DFT results

formula	symmetry	system	functional	remark	result	measured
MgZn3SeTe3	R3m	-	PBEsol+D3	-	computed maximum bandgap in the neighbourhood of the Fermi energy 1.254 eV; computed energy separation between the highest filled and lowest empty states 1.254 eV	-
cesium hydrosulfide	I4/m	Bi_S center, 1 in 8	LMBJ	doubtful	computed maximum bandgap in the neighbourhood of the Fermi energy 1.453 eV; computed energy separation between the highest filled and lowest empty states 0.938 eV	-
BaSrPBr	R3m	V_Sr^{×} center, 28-atom cell	HSE06	-	computed maximum bandgap in the neighbourhood of the Fermi energy 1.089 eV; computed energy separation between the highest filled and lowest empty states 0.747 eV; total spin moment ms of the cell 2 Bohr magnetons; max. atomic spin moment ms 0.239 Bohr magnetons	-
K2NiF4-type dicalcium silicate	-	Ta_Ca center, 1 in 10	RS-DDH	-	computed maximum bandgap in the neighbourhood of the Fermi energy 3.376 eV; computed energy separation between the highest filled and lowest empty states 2.947 eV; total spin moment ms of the cell 3 Bohr magnetons; max. atomic spin moment ms 1.454 Bohr magnetons	-
cadmium mercury zinc sulfide (Cd2HgZnS4)	Pmm2	Hg_Zn^{×} center, 32-atom cell	AK13	-	computed maximum bandgap in the neighbourhood of the Fermi energy 1.974 eV; computed energy separation between the highest filled and lowest empty states 1.974 eV	-
calcium tin oxide (Ca9Sn3O2)	P-3m1	Sr_Ca center (14-fold site), 1 in 18	HSE06	-	computed maximum bandgap in the neighbourhood of the Fermi energy 0.502 eV; computed energy separation between the highest filled and lowest empty states 0.502 eV	-
tristrontium silicate	I4/mcm	-	CAM-B3LYP	-	computed maximum bandgap in the neighbourhood of the Fermi energy 8.766 eV; computed energy separation between the highest filled and lowest empty states 8.766 eV	-
BaCa2P2	P-3m1	neutral Ca vacancy, 45-atom cell	mBEEF	-	computed maximum bandgap in the neighbourhood of the Fermi energy 1.692 eV; computed energy separation between the highest filled and lowest empty states 0.193 eV	-
Sn3O4	P21/c	Ag substituting for Sn (3-fold site), 1 in 12	HSE06	-	computed maximum bandgap in the neighbourhood of the Fermi energy 0.797 eV; computed energy separation between the highest filled and lowest empty states 0.000 eV	Sn3O4 (P21/c): band gap = 2.61 eV (nanostructure, diffuse reflectance)
MgCdSe2	P-4m2	P substituting for Se, 1 in 16	DD-RSH-CAM	-	computed maximum bandgap in the neighbourhood of the Fermi energy 1.657 eV; total spin moment ms of the cell 1 Bohr magnetons; max. atomic spin moment ms 0.253 Bohr magnetons	-
radium gallium bromide (RaGa2Br6)	-	2D form	HSE06	-	computed maximum bandgap in the neighbourhood of the Fermi energy 4.495 eV; computed energy separation between the highest filled and lowest empty states 4.495 eV	-
RbLiBr2	Immm	-	RS-DDH	-	computed maximum bandgap in the neighbourhood of the Fermi energy 7.044 eV; computed energy separation between the highest filled and lowest empty states 7.044 eV	-